orthorhombic copper silicide CuSi in Immm (at 5 GPa) was studied in r2SCAN+rVV10, where its calculated band gap equals 0.00 eV. Within DFT-HSE06, Ba2HfMnO6 in Fm-3m (remark: not the ground state) is found to have a calculated band gap of 3.14 eV. monoclinic HgCu2SiSTeSe2 in Cm was studied in DFT (LDA), where its calculated band gap equals 0.00 eV. Within HISS, tetragonal CuNiSn4 intermetallic in P4/mmm is found to have a calculated band gap of 0.00 eV. rock-salt ZnO in Fm-3m was studied in DFT (LDA), where its calculated band gap equals 1.11 eV. Experimentally, ZnO (wurtzite, P63mc) has a band gap of 3.2 eV. monoclinic ScInGe2O7 in C2 was studied in r2SCANh, where its calculated band gap equals 4.54 eV. RbKPtF6 in P312 was studied in SOGGA, where its calculated band gap equals 2.71 eV. Within BLYP, cubic VCu intermetallic in Pm-3m is found to have a calculated band gap of 0.00 eV. trigonal AlBNP in P3m1 (+1.5% biaxial strain in the (0001) plane) was studied in DFT-HSE06, where its calculated band gap equals 2.21 eV. Within DFT-HSE06, Ru2PtIn in I4/mmm is found to have a calculated band gap of 0.00 eV. Within DFT-r2SCAN, tetragonal V5Cr intermetallic in P4/mmm is found to have a calculated band gap of 0.00 eV. Within SCAN, tetragonal zirconium silicide Zr2Si in I4/mcm (-0.8% biaxial strain in the (001) plane) is found to have a calculated band gap of 0.00 eV. Measurements on unstrained Zr2Si (tetragonal, I4/mcm) find a band gap of 0 eV (metallic, no gap). monoclinic MoAg intermetallic in P21/m was studied in DFT (LDA), where its calculated band gap equals 0.00 eV. Within RS-DDH, tetragonal calcium titanium oxide Ca3Ti2O7 in I4/mmm is found to have a calculated band gap of 3.80 eV. Experiment gives Ca3Ti2O7 (Cmc21) a band gap of 3.94 eV (single crystal, 300 K, optical absorption). BaAu2O4 in I41/a was studied in HISS+SOC, where its calculated band gap equals 3.97 eV. Within DFT-r2SCAN, trigonal WHfSi2C4 in P3m1 is found to have a calculated band gap of 0.00 eV. Ba2SrIn2P4 in C2/m was studied in PBE0, where its calculated band gap equals 1.77 eV. 3R-InSe (+1.12% shear strain between [1-100] and [11-20]) was studied in evGW@r2SCAN, where its calculated band gap equals 1.53 eV. In the lab, unstrained InSe (rhombohedral, R3m) shows a band gap of 1.32 eV (indirect). Within DFT-HSE06, tetragonal Cd2GeSiP4 in I-4 is found to have a calculated band gap of 2.10 eV. tetragonal MgLuNO in P4/mmm (+3% biaxial strain in the (110) plane, other dimensions held) was studied in DFT-HSE06, where its calculated band gap equals 2.19 eV. monoclinic molybdenum arsenide MoAs2 in C2/m (at 10 GPa) was studied in DFT-HSE06, where its calculated band gap equals 0.00 eV. Measurements on MoAs2 (C2/m) at ambient pressure find a band gap of 0 eV (a metal, no gap). Within DFT-HSE06, hexagonal ZnBaOS in P63mc is found to have a calculated band gap of 3.60 eV. As measured, ZnBaOS (Cmcm) has a band gap of 3.9 eV (powder, diffuse reflectance). SnSi2 in C2/m was studied in DFT-r2SCAN, where its calculated band gap equals 0.45 eV. Within WC, tetragonal hafnium cobalt boride HfCo2B2 in I4/mmm is found to have a calculated band gap of 0.00 eV. tetragonal MgCu2Al3 intermetallic in P4/mmm was studied in HSEsol, where its calculated band gap equals 0.00 eV. Within r2SCAN+SOC, HfNb3C2P2 in P3m1 is found to have a calculated band gap of 0.00 eV. Mg2CdHgS2Se2 in Pmm2 (+1.5% biaxial strain in the (010) plane) was studied in DFT-HSE06, where its calculated band gap equals 2.04 eV. trigonal zirconium cobalt phosphide ZrCo2P2 in P-3m1 was studied in LAK, where its calculated band gap equals 0.00 eV. KLuO2 in P63/mmc was studied in TASK, where its calculated band gap equals 5.73 eV. Within DD-r2SCANH, Sr2Ca4TeSe5 in C2 is found to have a calculated band gap of 3.48 eV. Cd2SrS3 in Immm was studied in DFT-HSE06, where its calculated band gap equals 2.10 eV. Within HISS, monoclinic gallium scandium nitride GaScN2 in C2/m is found to have a calculated band gap of 2.95 eV.